DFT results

With GGA-PBEsol, we obtain for Cu2IrMg [P4/mmm] a calculated band gap Eg of 0.0 eV. Calculations on Pt₅Sn₂ [P4/mmm, #123] with GGA-PBEsol yield a c33 of 253.4 GPa, a c44 of 82.77 GPa, a VRH Poisson's ratio of 0.346, a longitudinal sound velocity vl (polycrystalline) of 4.176 km/s, a vt (polycrystal) of 2.027 km/s and an elastic Debye temperature θD of 262.1 K. Calculations on rock-salt gallium(II) telluride ((001)-plane biaxial strain: +2.25%) with LDA yield an average DOS within approximately ±0.2 eV of the Fermi level of 0.419 states/eV per atom, an average band velocity magnitude at EF of 10.79 10⁵ m/s, a ΔE vs. the undeformed cell of 8.117 meV per atom and an average in-plane stress (tensile positive) of 2.333 GPa. With OFR2, we obtain for ScNbS₄ [P2/c, #13] a directionally averaged hole effective mass (harmonic mean) of 0.323 m_0. Calculations on Mn₂CoGa [F4̄3m, #216] ((111)-plane biaxial strain: +0.8%) with WC yield a magnetic moment of 1.7 μB/atom. When unstrained Mn2CoGa (F-43m) is measured, the saturation moment per atom is 0.495 μB (polycrystal, 5 K, SQUID). With evGW0@r²SCAN, we obtain for MgH₂CdO₂Cl₂ [P3m1, #156] a calculated smallest direct gap of 5.621 eV. Calculations on Ag₃AlGa₂Se₆ [C2, #5] with rSCAN yield a directionally averaged hole effective mass (harmonic mean) of 0.242 m_0. Calculations on gallium antimonate (GaSbO₄) [C2/m, #12] with GGA-PBEsol (remark: doubtful) yield a directionally averaged hole effective mass (harmonic mean) of 5.223 m_0. Calculations on La2AuAl7 [P4mm] with HSE yield a calculated band gap Eg of 0.0 eV. With r²SCAN, we obtain for YAgSe₂ [P3m1, #156] an E_form of -1.4 eV/atom. Calculations on CaRhZn₂ [R3m, #160] (lattice fixed to that of CaAgZn₂) with PBEsol+DMFT yield a calculated band gap Eg of 0.0 eV. With GGA-PBEsol, we obtain for CsKNaAs [P3̄m1, #164] (lattice fixed to that of CsKNaP) (remark: doubtful: it relaxed to a cell whose proportions differ from the given one's by over 8%; without LO-TO splitting) a highest phonon wavenumber at q = 0 (without LO–TO splitting) of 179 cm^-1. With r²SCAN, we obtain for NbCrN [P4/nmm, #129] an average DOS within approximately ±0.2 eV of the Fermi level of 0.363 states/eV per atom. Calculations on rubidium iodate (RbIO₃) [R3m, #160] with r²SCAN yield an atomic volume of 19 Å^3/atom. In the lab, RbIO3 (Pm-3m) shows a volume of 18.47 Å³/atom (diffraction). Calculations on Cu₂ZrP₂ [P3̄m1, #164] with TPSS yield an average DOS within approximately ±0.2 eV of the Fermi level of 0.143 states/eV per atom. With SCAN, we obtain for Ni2CuIn [P4/mmm] an average DOS within approximately ±0.2 eV of the Fermi level of 0.339 states/eV per atom. Calculations on Hg3ZnS3Se [P3m1] with r²SCAN (remark: without LO-TO splitting) yield a highest phonon wavenumber at q = 0 (without LO–TO splitting) of 317 cm^-1. Calculations on MoBr₆ [P3̄1m, #162] with PET-MAD-S 1.6+D3(BJ) (machine-learned potential) (remark: without LO-TO splitting) yield a highest phonon wavenumber at q = 0 (without LO–TO splitting) of 244 cm^-1. With GGA-PBEsol, we obtain for Ta₅NbC₄ [P4/m, #83] an average DOS within approximately ±0.2 eV of the Fermi level of 0.414 states/eV per atom. Calculations on KAgCdSe₂ [P2/c, #13] with r²SCAN yield an E_form of -0.8 eV/atom. With r²SCAN, we obtain for CdZnTe₂ [Cm, #8] an atomic volume of 32 Å^3/atom. Calculations on ZrSn₃S₈ [R3̄m, #166] with MS-B86bl (remark: doubtful: it includes the strain energy of another functional's geometry) yield an E_form of -0.6 eV/atom. Calculations on NiCu₇ [Fm3̄m, #225] with HSE yield an atomic volume of 12 Å^3/atom. Calculations on GaAl₂P₃ [Imm2, #44] with PET-OMAD-S (machine-learned potential) yield an atomic volume of 20 Å^3/atom.